r²SCAN gives FeZn5Mg2Se4Te4 (Cm, no. 8) (close pair) (remark: doubtful: the cells may differ in a second way, such as a distortion that only some of them made, so their differences needn't come from the stated change) a defect–defect interaction energy (negative if attractive) of -0.393 eV.
SOGGA predicts that gamma-Nb4N3 has an average DOS within approximately ±0.4 eV of the Fermi level of 0.406 states/eV per atom.
r²SCAN gives the (110) surface of NaTl2AlF6 (Fm-3m) (8.8 Å film) an E_vac − E_CBM of 2.55 eV.
r²SCAN predicts that Pt14FeTi (P4/mmm, no. 123) has an average DOS within approximately ±0.4 eV of the Fermi level of 0.941 states/eV per atom, a spin polarisation of the electronic states near the Fermi level of -2.55 % and a maximum spin magnetic moment on a single atom of 3.577 Bohr magnetons.
HSE06 predicts that a (001) film of HfGe (about 10 Å thick, with Pb for the outermost Ge) has a computed E_gap of 0.00 eV.
r²SCAN predicts that CuIrBa (100) (C2/m, no. 12) (5.3 Å film) (remark: doubtful) has a WF of 2.23 eV.
r²SCAN gives Sb substituting for S (site 3 of 3) in a sheet of Pt2S3Se (1 in 18) a substitution energy of 1.29 eV.
r²SCAN predicts that a neutral Ni vacancy (7-fold site) in ZrNi3Ge2 (P63/mmc) (36-atom cell) has an average DOS within approximately ±0.4 eV of the Fermi level of 0.606 states/eV per atom.
HSE06 gives neutral O at an interstitial site (O_{i}) in Sn3Pb4Te7 (P-1, no. 2) (28-atom cell, from the pure elements) (remark: doubtful: it includes the strain energy of another functional's geometry) a defect formation energy of 0.11 eV.
HISS predicts that Sn5Cu2AgAu4 (P3m1, no. 156) has an average DOS within approximately ±0.4 eV of the Fermi level of 0.299 states/eV per atom.
r2SCAN+rVV10 gives Ni3PtCo3 (0001) (P63/m, no. 176) (10.2 Å film) an average DOS within approximately ±0.2 eV of the Fermi level of 0.988 states/eV per atom, a spin polarisation of the electronic states near the Fermi level of -67.35 % and a maximum spin magnetic moment on a single atom of 2.123 Bohr magnetons.
PBEsol predicts that a neutral Rh-site vacancy (V_{Rh}) in Rh3Ca2P (R-3m, no. 166) (24-atom cell) has an average DOS within approximately ±0.4 eV of the Fermi level of 0.485 states/eV per atom.
optPBE-vdW gives Sn2Si2CGe3 (Cmm2, no. 35) a computed HOMO-LUMO gap of 0.000 eV.
r²SCAN gives ordered InAs0.6Sb0.4 (C2/m, no. 12) an average DOS within approximately ±0.2 eV of the Fermi level of 0.522 states/eV per atom.
vdW-DF-C09 gives Zn3Hg3Se3STe2 (Cm, no. 8) (remark: doubtful: it includes the strain energy of another functional's geometry) a formation enthalpy of -0.33 eV per atom.
SevenNet-l3i5 (machine-learned potential) predicts that GaAlZnSe2S2 (P222, no. 16) has a formation enthalpy of -0.80 eV per atom.
LDA gives Ni2PtCo2 (10-11) (R-3m, no. 166) (8.9 Å film) (remark: doubtful: it includes the strain energy of another functional's geometry) an E_surf of 2.77 J m-2.
r²SCAN gives a neutral Ag-site vacancy (V_{Ag}) (site 2 of 3) in Ag5F6 (C2/m, no. 12) (33-atom cell, Ag-rich) (remark: doubtful: it includes the strain energy of another functional's geometry) a defect formation energy of 0.69 eV.
PBEsol predicts that Ni substituting for Cd (Ni_{Cd}) in chalcopyrite cadmium germanium arsenide (I-42d, no. 122) (1 in 8) (remark: doubtful: the moment doesn't fit the electron count, so bands are partly filled on this k-mesh) has a net spin magnetization integrated over the cell of 1.111 Bohr magnetons and a maximum spin magnetic moment on a single atom of 0.441 Bohr magnetons.
r²SCAN gives Pt2Eu (Fd-3m, no. 227) a total magnetic moment per atom of 2.33 μB per atom. Measurements on it find a net moment of 2.33 μB/atom (by magnetisation measurements, on a single crystal).
BEEF-vdW predicts that Bi2AuRb2Cs3 (R-3m, no. 166) (remark: doubtful) has a hole conductivity effective mass (directional harmonic mean) of 1.098 m0.
HSE06 predicts that germanium (100) (P43212, no. 96) (5.9 Å film, hydrogen-capped) has a computed min. direct gap of 2.029 eV.
PBEsol+SOC predicts that Na2MnSnBr6 (R3) has a maximum spin magnetic moment on a single atom of 4.390 Bohr magnetons and a maximum magnitude of the site-projected orbital moment of 0.013 Bohr magnetons.
r²SCAN gives Ni2CoMoSi5 (010) (Imm2, no. 44) (5.7 Å film) an E_surf of 1.77 J m-2.